First-principles data

* La3TlO6 (space group Cmc2_1): r²SCAN mean atomic volume 17 A^3/atom
* copper manganite (space group Imma): r2SCAN+U mean atomic volume 10 A^3/atom; vs expt.: CuMn2O4 (Fd-3m): volume 10.25 Å³/atom (diffraction)